Calculated properties

Formula  Space group  Case  lab value  Functional  Remark  Result
AgNO₃  R3c  -  -  PBEsol  -  calculated band gap 1.51 eV
ordered Zr₀.₅Ti₀.₅O₂  P4̄m2  -  Zr0.5Ti0.5O2 (alloy, Pbcn): band gap 3.65 eV (diffuse reflectance at room temperature)  HSE06  -  calculated band gap 3.97 eV
CaSnPbCl6  P312  +2.4% biaxial strain in the (0001) plane  -  PBEsol  -  (0001) out-of-plane strain -3.967 %
Sn₃Ge₄Te₇  C2/m  -1.5% (010) biaxial strain  -  PET-MAD-S 1.6 (machine-learned potential)  -  V/N 28.6 A^3/atom
TlBiTe₂  R3̄m  -  -  SevenNet-0 (machine-learned potential)  -  K0 26 GPa
Pb₃Zr₂HfO₉  Pm  -  -  WC  -  V/N 14.4 A^3/atom
B2 ScMg  Pm3̄m  -  -  SCAN  -  DOS within ~0.2 eV of EF 1.087 states/eV per atom; Fermi velocity averaged over the Fermi surface 3.648 10⁵ m/s
InGa₂N₃  Cm  -  -  PET-MAD-S 1.6 (machine-learned potential)  -  V/N 12.7 A^3/atom
TiTaC2  P4/mmm  -  -  revPBE  -  V/N 10.9 A^3/atom
B2 NiAl  Pm3̄m  applied [110]–[001] shear of +1.5%  -  PBEsol  -  mean NN distance 2.465 angstrom; shortest Al–neighbor distance in the first coordination shell 2.465 angstrom; maximum first-shell bond length around aluminum 2.500 angstrom
ferruccite (NaBF4)  Cmcm  -  volume 12.11 Å³/atom (diffraction)  LDA  -  V/N 10.8 A^3/atom
MnZnPCl  -  sheet  -  PBE  not the ground state  formation energy from the elements -0.34 eV atom⁻¹
Mn₄C₂AsCl  P6̄m2  -  -  LAK  -  DOS within ~0.2 eV of EF 0.470 states/eV per atom; spin polarization around the Fermi energy 21.07 %; largest local magnetic moment (spin contribution) 3.410 Bohr magnetons
TiMo₄Cr₃N₈  P3m1  -  -  r2SCAN  -  V/N 9.3 A^3/atom
Sn₂SbS₂I₃  Cmcm  +3% (010) biaxial strain  -  rev-vdW-DF2  -  V/N 31.3 A^3/atom
CdHg2Zn2S5  Imm2  +1.5% biaxial strain in the (010) plane  -  PBE+D3(BJ)  -  hole effective mass mh* harmonically averaged over directions 0.209 m_0